Calculated properties

SrSmAlO4 (I4mm) by r²SCAN → incompressibility 169 GPa
monoclinic Ca₂NdTaO₆ (P2₁) by DD-RSH-CAM (remark: 4f levels left out) → calculated band gap 7.5 eV
orthorhombic Ba₂Ni₃N₂ (Aea2) by PBEsol → net magnetic moment μ 0.0 μ_B/atom
hexagonal Ba₄Ta₂O₉ (11-20) (P-6) by r²SCAN → E_surf 0.8 J/m²
orthorhombic LaNi₂Si (Cmcm) by r²SCAN → imaginary part of the interband dielectric function averaged over 800–2500 nm 32.3, average C_abs/V of a small sphere in water (λ = 700–1350 nm) 6.3 μm² per μm³, average C_abs/V of a small sphere in water (λ = 400–700 nm) 18.8 μm² per μm³
tetragonal Sc₄TiNi₅ (1 0 5) (P4/mmm), no spin by r²SCAN → E_surf 1.5 J/m²
O3-type KCrO₂ by r2SCAN+U → net magnetic moment μ 0.0 μ_B/atom
rock-salt CaPo by Boltzmann equation in r2SCAN → proportion of κL due to wave-like phonon tunnelling at room temperature (Boltzmann equation, r2SCAN) 0.65 %, anisotropy factor κ_lat(max)/κ_lat(min) at room temperature from the BTE with the r2SCAN meta-GGA 1.00, smallest eigenvalue of the κL tensor at room temperature (r2SCAN-BTE) 8.05 W/m-K, ⟨Γ/ω⟩ (phonon BTE, r2SCAN, 300 K) 2.23 %, average κL at room temperature (BTE, r2SCAN) 8.05 W/m-K
ZnO by r²SCAN → mean atomic volume 12 A^3/atom; vs measured: volume = 11.90 Å³/atom (293 K, diffraction)
tetragonal Li₂HgO₂ (I4/mmm) by HSE06 → calculated band gap 2.3 eV
ullmannite-type PdSbTe by rev-vdW-DF2 → net magnetic moment μ 0.0 μ_B/atom
GSGG (Gd₃Sc₂Ga₃O₁₂) by HSE06 → calculated band gap 5.4 eV; vs measured: band gap = 6.4 eV (garnet, 298 K)
Nb5Ge3 (I4/mcm), (112) surface by r²SCAN → E_surf 2.0 J/m²
double perovskite Ca₂NiWO₆, double counting: following, kelvin: 600 by r2SCAN+DMFT at 600 K → proportion of states on the magnetic ions at the poorer edge of the DMFT band gap, defined as 0 if the gap is absent or set by a broad band 1 %
rhombohedral Ca₂Au₁₀Bi₃ (R3m) by r2SCAN+rVV10 → hyperbolic bandwidth 0.00 eV, chroma C* 0.0, CIELAB lightness 80, a* 0.00, b* 0.0, smallest principal value of ħω_p 1.91 eV
trigonal Y₂ScN₃ (P-3m1) by r2SCAN+rVV10 → LTC in the direction of easiest heat flow at room temperature from the phonon Boltzmann equation at the r2SCAN level 13.63 W/m-K
rhombohedral ordered Hg₀.₅Zn₀.₅S (R3m) by HSE06+D3 → ε(0) 11
orthorhombic Mn₃Ga₂Al (Cmmm) by r2SCAN+DMFT at 600 K with a fixed double counting → resistivity change with the assumed scattering rate scaled by 0.1 3 %, thermoelectric power factor S²σ of the paramagnetic phase at 600 K from DMFT 0.0 μW/(cm K²), paramagnetic-state electron thermal conductivity at 600 K from dynamical mean-field theory 8.0 W/m-K
orthorhombic ZnAlAsS (Pmn2₁) by r2SCANh → net magnetic moment μ 0.0 μ_B/atom
tetragonal Li₈CaZn₄ (I4/mmm) by r²SCAN → net magnetic moment μ 0.0 μ_B/atom
tetragonal ordered HgGe₀.₅Si₀.₅As₂ (1 2 3) (I-4) by r2SCAN+rVV10 → E_surf 0.7 J/m²
monoclinic SrFeTeO₆ (C2) by HSE06 → calculated Eg^dir 2.20 eV, calculated fundamental gap including spin–orbit effects 2.04 eV
cubic ScZrOs₂ (3 1 1) (Fm-3m) by r²SCAN → vacuum work function 3.4 eV
tetragonal Zr₂Nb₂Rh (I4/mmm) by PBEsol → crystal density 8.64 g/cc, decomposition energy (negative if stable) -11 meV per atom, total DOS at the Fermi energy 0.96 per eV per atom
monoclinic Sr₃CuMnO₆ (C2/c), temperature: 300, grain: 50, mass of: Cu, mass: 300.0 by Boltzmann equation in r2SCAN+U, with Cu's mass set to 300 (remark: without scattering by spins) → κph along b (300 K, Peierls–Boltzmann equation, r²SCAN+U, mass substitution on one element) 3.00 W/m-K, phonon thermal conductivity in the c direction at room temperature from the BTE with r2SCAN+U force constants and an artificial mass for one element 4.49 W/m-K, average lattice thermal conductivity for a grain size of 50 nm at room temperature (BTE, r2SCAN+U, atomic mass of one element changed) 2.16 W/m-K
orthorhombic SrZrO₃ (Pnma) by Boltzmann equation in r2SCAN → proportion of κL due to wave-like phonon tunnelling at room temperature (Boltzmann equation, r2SCAN) 15.52 %, anisotropy factor κ_lat(max)/κ_lat(min) at room temperature from the BTE with the r2SCAN meta-GGA 1.06, smallest eigenvalue of the κL tensor at room temperature (r2SCAN-BTE) 3.67 W/m-K, average frequency-normalised phonon broadening at room temperature at the r2SCAN level 3.2 %, average κL at room temperature (BTE, r2SCAN) 3.76 W/m-K; vs measured: thermal conductivity = 0.0226 W/(cm K) (ceramic, 298.2 K, 88% dense)
tetragonal Ti₃Pd₄ (I4/mmm) by r²SCAN → ΔEf -0.6 eV atom⁻¹
cubic BaW₄O₁₂ (Im-3m) by r²SCAN → net magnetic moment μ 0.0 μ_B/atom
InSnBi (Pnma) by PBEsol → elastic shear modulus 7 GPa, Young's modulus (Y) 20 GPa
tetragonal Ti₂MnB₂ (2 1 1) (P4/mbm), no spin by r²SCAN → E_surf 3.4 J/m²
scheelite-type LuAsO₄ by r²SCAN → incompressibility 170 GPa
hexagonal NaBC (0001) (P6₃/mmc) by r²SCAN (remark: may be polar) → E_surf 1.8 J/m²